(001) tetragonal rutile stannic oxide surface, 4.8-Å-thick slab
functional: revTPSS
valence band maximum below the vacuum level: 6.2 eV
experimental value: SnO2 (rutile, P42/mnm): ionisation energy 8.5 eV

diamond cubic Si (Fd-3m), (111) surface, 9.4 Å film, hydrogen-capped
functional: r2SCAN
valence band maximum below the vacuum level: 5.0 eV

(11-20) wurtzite indium(III) nitride surface (P6_3mc, hexagonal), 5.2-Å-thick slab
functional: LDA
valence band maximum below the vacuum level: 5.5 eV

(0001) ilmenite-type magnesium metastannate surface (R-3, rhombohedral), 9.4-Å-thick slab
functional: PBEsol
valence band maximum below the vacuum level: 6.2 eV